crystal & space group & case & lab value & method & remark & result \\
\hline
IrNi3Si8 & R-3m & - & - & LAK & - & electronic density of states near the Fermi level (within about 0.4 eV) 0.226 states/eV per atom \\
TiMn$_{4}$Al$_{8}$ & I4/mmm & sheared by +6.75% between the [110] and [001] axes & - & LDA & - & electronic density of states near the Fermi level (within about 0.4 eV) 0.753 states/eV per atom \\
Ga3O4 & Fd-3m & - & - & PBEsol & - & electronic density of states near the Fermi level (within about 0.4 eV) 0.204 states/eV per atom \\
CdSn3Cu2O6 & P4mm & -1.5% biaxial strain in the (001) plane & - & PBE+D3 & - & electronic density of states near the Fermi level (within about 0.4 eV) 0.228 states/eV per atom \\
CuZn$_{2}$O$_{3}$ & P3m1 & - & - & revPBE+D3 & doubtful & electronic density of states near the Fermi level (within about 0.4 eV) 0.489 states/eV per atom \\
Zr$_{3}$Ti$_{4}$N$_{7}$ & Immm & -3% equibiaxial strain in (100), other strain components zero & - & r²SCAN & - & electronic density of states near the Fermi level (within about 0.4 eV) 0.355 states/eV per atom \\
In$_{4}$Al$_{2}$N$_{5}$P & P3m1 & at the lattice parameters of Ga$_{4}$Al$_{2}$N$_{5}$P & - & revPBE & - & electronic density of states near the Fermi level (within about 0.4 eV) 0.035 states/eV per atom \\
LiMg14Ti & Amm2 & - & - & revPBE & - & electronic density of states near the Fermi level (within about 0.4 eV) 0.542 states/eV per atom; spin polarization near the Fermi level 6.90 %; largest local magnetic moment (spin contribution) 1.111 Bohr magnetons \\
ordered Sn$_{0.25}$Si$_{0.25}$Ge$_{0.5}$ & Pm & (100)-plane biaxial strain: -1.5% & - & PW91 & - & electronic density of states near the Fermi level (within about 0.4 eV) 0.061 states/eV per atom \\
MnFe$_{2}$Pd$_{3}$Ni$_{6}$ & Pm & - & - & PBEsol & - & electronic density of states near the Fermi level (within about 0.4 eV) 0.778 states/eV per atom; spin polarization near the Fermi level -40.59 %; largest local magnetic moment (spin contribution) 3.439 Bohr magnetons \\
ZrTaSi$_{4}$ & P2 & - & - & LAK & - & electronic density of states near the Fermi level (within about 0.4 eV) 0.228 states/eV per atom \\
NiMnSb & I$\bar{4}$m2 & - & NiMnSb (F-43m): ordered moment 3.85 μB (for Mn, XMCD sum rules) & SCAN & not the ground state & electronic density of states near the Fermi level (within about 0.4 eV) 0.451 states/eV per atom; largest local magnetic moment (spin contribution) 3.980 Bohr magnetons \\
γ′-Fe$_{4}$C & Pm$\bar{3}$m & spin-unpolarized & - & revPBE & - & electronic density of states near the Fermi level (within about 0.4 eV) 2.068 states/eV per atom \\
SnCdO$_{2}$ & Cm & Cm site ordering, fraction of unlike pairs = 33% & - & revPBE+D3(BJ) & - & electronic density of states near the Fermi level (within about 0.4 eV) 0.083 states/eV per atom \\
Ti2TaAlC2 & P63/mmc & -3.6% biaxial strain in the (0001) plane & - & PBEsol & - & electronic density of states near the Fermi level (within about 0.4 eV) 0.352 states/eV per atom; strain energy E$_{s}$ 44.13 meV atom⁻¹; mean in-plane stress (negative in compression) -16.39 GPa \\
Nb$_{4}$AlC$_{3}$ & P6$_{3}$/mmc & at 8 GPa & - & revTPSS & - & electronic density of states near the Fermi level (within about 0.4 eV) 0.286 states/eV per atom \\
CuZnAsCl & Cm & - & - & LDA & doubtful & electronic density of states near the Fermi level (within about 0.4 eV) 0.234 states/eV per atom \\
HfWO$_{4}$ & Pc & - & - & RPBE & doubtful: the average over energy may be far from the value at the Fermi level itself, and can even change the other way & electronic density of states near the Fermi level (within about 0.4 eV) 0.361 states/eV per atom \\
ordered Ba$_{0.5}$Sr$_{0.5}$Au$_{5}$ & P6/mmm & +1.6% [0001] uniaxial strain, lateral dimensions fixed & - & PBEsol & - & electronic density of states near the Fermi level (within about 0.4 eV) 0.357 states/eV per atom \\
MoTeO$_{6}$ & Pmn2$_{1}$ & - & - & LDA & doubtful: the average over energy may be far from the value at the Fermi level itself, and can even change the other way & electronic density of states near the Fermi level (within about 0.4 eV) 0.177 states/eV per atom \\
NbW3O8 & Cm & on the lattice of NbV3O8 & - & PBEsol & doubtful: a control may not isolate what it is meant to, or may not be quite as described & electronic density of states near the Fermi level (within about 0.4 eV) 0.396 states/eV per atom \\
CdSnCu$_{2}$Se$_{4}$ & C2 & - & - & PBE+D3(BJ) & - & electronic density of states near the Fermi level (within about 0.4 eV) 0.474 states/eV per atom \\
TiMoN$_{2}$ & P6$_{3}$/mmc & - & - & LDA & - & electronic density of states near the Fermi level (within about 0.4 eV) 0.543 states/eV per atom \\
W$_{3}$TaGeSi$_{7}$ & Cm & - & - & PBEsol & - & electronic density of states near the Fermi level (within about 0.4 eV) 0.214 states/eV per atom \\
CoNiSi$_{4}$ & P4/nmm & sheared by +1.8% between the [001] and [100] axes & - & PBEsol & - & electronic density of states near the Fermi level (within about 0.4 eV) 0.203 states/eV per atom; strain energy E$_{s}$ 1.445 meV atom⁻¹; shearing stress 1.957 GPa \\
W$_{2}$Ta$_{2}$STe$_{7}$ & Cm & - & - & PBE & doubtful & electronic density of states near the Fermi level (within about 0.4 eV) 0.493 states/eV per atom \\
AuCuSn$_{2}$ & R$\bar{3}$ & - & - & PBE+D3(BJ) & - & electronic density of states near the Fermi level (within about 0.4 eV) 0.320 states/eV per atom \\
Si6C5Ge & P3m1 & - & - & rev-vdW-DF2 & - & electronic density of states near the Fermi level (within about 0.4 eV) 0.142 states/eV per atom \\
ordered Sr$_{5}$Ge$_{1.5}$Si$_{1.5}$ & F222 & - & - & PBE & doubtful & electronic density of states near the Fermi level (within about 0.4 eV) 0.441 states/eV per atom \\
ZrTi6N7 & C2/m & -0.75% biaxial strain in the (001) plane & - & PBEsol & - & electronic density of states near the Fermi level (within about 0.4 eV) 0.398 states/eV per atom; strain energy E$_{s}$ 2.277 meV atom⁻¹; mean in-plane stress (negative in compression) -4.795 GPa \\
Sn$_{2}$GeSiSe$_{8}$ & Cmm2 & - & - & PBE & - & electronic density of states near the Fermi level (within about 0.4 eV) 0.559 states/eV per atom \\
cementite-type Pd$_{3}$P & - & +1.6% [010] uniaxial strain, lateral dimensions fixed & - & AM05 & - & electronic density of states near the Fermi level (within about 0.4 eV) 0.387 states/eV per atom \\